First-principles data

crystal; symmetry; case; theory; remark; V/N [Å³ per atom]; measured
TiSi3C4; P3m1; -; PBEsol; -; 10.9; -
TiMo2ReS8; Imm2; uniaxial strain ∥ [100]: +0.5%; GFN1-xTB (tight binding); doubtful: it relaxed to a cell whose proportions differ from the given one's by over 8%; 17.1; -
CaGe2; I4/mmm; -; MACE-MPA-0 (machine-learned potential); -; 22.4; -
Ca2NH; P-3m1; -; SevenNet-0+D3(BJ) (machine-learned potential); -; 15.9; Ca2NH (Fd-3m): volume = 16.28 Å³/atom (293 K, diffraction)
MgZn6O7; R3m; ε_biax = +1% in the (0001) plane; SevenNet-0+D3(BJ) (machine-learned potential); -; 12.3; -
NiAs-type CrSb; P63/mmc; -; LDA; -; 18.5; volume = 19.88 Å³/atom (diffraction)
In3GaSbBi3; Pmm2; uniaxial strain ∥ [100]: +0.5%; vdW-DF-C09; -; 28.7; -
SnSi2CGe2; P3m1; at a pressure of 5 GPa; r2SCAN; -; 18.6; -